Calculated properties

TPSSh run on Ba₆MoWO₁₂ [R-3, no. 148] finished: calculated bandgap energy = 3.6 eV
r2SCAN+rVV10 run on TiRuSi [P-62m, no. 189] finished: calculated bandgap energy = 0.0 eV
DFT-r2SCAN run on Ge3SeTe2 [C2/c] finished: calculated bandgap energy = 0.2 eV
optB88-vdW run on Cd₃Zn₂STe₄ [Cm, no. 8] finished: calculated bandgap energy = 0.5 eV
r2SCAN+SOC run on L21 ScCo₂Sn finished: calculated bandgap energy = 0.0 eV
HISS run on Pb2C [I-4m2] finished: calculated bandgap energy = 0.0 eV
TASK run on AuNO₂F₆ [P2/m, no. 10], under 2 GPa finished: calculated bandgap energy = 2.5 eV
PBE0 run on In₂Al₄P₃As₃ [P3m1, no. 156], (0001) plane strained biaxially by +2% finished: calculated bandgap energy = 2.3 eV
HISS run on Hf₃ON [R3m, no. 160], at the lattice parameters of Hf₃CN finished: calculated bandgap energy = 0.0 eV
SCAN+rVV10 run on Ti2SbP [P63/mmc], on the lattice of Zr2SbP finished: calculated bandgap energy = 0.0 eV
HSEsol run on Ga₂B₂P₃Sb [R3m, no. 160] finished: calculated bandgap energy = 1.1 eV
TPSSh run on Ca₂ScNbO₆ [R-3, no. 148], at the lattice parameters of Sr₂ScNbO₆ finished: calculated bandgap energy = 4.3 eV
vdW-DF-C09 run on Mg2Al2S2Se3 [P-3m1] finished: calculated bandgap energy = 1.5 eV
DFT-HSE06 run on La₂NiZnB [P4/mmm, no. 123] finished: calculated bandgap energy = 0.0 eV
DFT-HSE06 run on ZrCo₃Si₂ [P6/mmm, no. 191] finished: calculated bandgap energy = 0.0 eV
DFT-HSE06 run on NbPtGa [F-43m, no. 216] finished: calculated bandgap energy = 1.1 eV
DFT-HSE06 run on Zn₇STe₆ [R-3m, no. 166] finished: calculated bandgap energy = 0.0 eV
GW (G₀W₀@r2SCAN) run on NaLiAg₂HfS₄ [P-42m, no. 111] finished: calculated bandgap energy = 3.0 eV
HSE06+D3(BJ) run on Y₂In₂Se₅S [Cm, no. 8] finished: calculated bandgap energy = 1.4 eV
DFT-r2SCAN run on ordered Cs₀.₄Li₀.₆At [C2/m, no. 12], (100) plane strained biaxially by +2.4% finished: calculated bandgap energy = 3.5 eV
DFT-HSE06 run on Sc₄PAsBi₂ [P2/m, no. 10], under +5.4% shear between [010] and [001] finished: calculated bandgap energy = 0.0 eV
HISS run on In3GaSb4 [P-4m2] finished: calculated bandgap energy = 0.5 eV
B1WC run on InGa₆P₄Sb₃ [Cm, no. 8] finished: calculated bandgap energy = 0.8 eV
DFT (LDA) run on LaCuSb2 [P4/nmm] finished: calculated bandgap energy = 0.0 eV [measured: band gap 0 eV (a metal, no gap)]